NaAgCdSiS₂Se₂ (P1) | HISS | calculated minimum direct band gap 2.934 eV
wurtzite MgTe, +3% shear strain between [11-20] and [0001] | M06-HF | calculated minimum direct band gap 7.455 eV [observed: unstrained MgTe (β, wurtzite, P63mc): band gap = 3.49 eV (direct)]
Zn₄SSeTe₂ (Cm), +3% uniaxial strain along [010] | WC | calculated minimum direct band gap 0.212 eV
monoclinic HfO₂, at 6 GPa | RS-DDH | calculated minimum direct band gap 6.377 eV [observed: HfO2 (monoclinic, P21/c) at ambient pressure: smallest direct gap = 5.61 eV (powder, 300 K, diffuse reflectance)]
GaAlO3 (R-3) | GGA-PBEsol | calculated minimum direct band gap 4.189 eV [observed: GaAlO3 (alloy, R-3c): band gap = 6.45 eV (film, XPS energy-loss onset)]
PdTl₂Br₆ (Fm3̄m) | r2SCAN meta-GGA | calculated minimum direct band gap 0.589 eV
Li₂MgGeS₂Se₂ (C2) | HSE06 hybrid DFT | calculated minimum direct band gap 3.241 eV
CaTiO₃ (Imma), on the lattice of CaSnO3 | evGW0@r2SCAN | calculated minimum direct band gap 3.915 eV [observed: unstrained CaTiO3 (orthorhombic perovskite, Pnma): smallest direct gap = 3.5 eV (Gamma-Gamma, approximate)]
Sc₃Al₂N₅ (Immm) | GGA-PBEsol | calculated minimum direct band gap 1.032 eV
SiGe (I212121) | evGW@r2SCAN | calculated minimum direct band gap 1.050 eV
Y₃AlSb₄ (R3m) | HISS | calculated minimum direct band gap 1.742 eV
InGaAlN₃ (P3m1), -1% biaxial strain in the (11-20) plane | B1WC | calculated minimum direct band gap 1.945 eV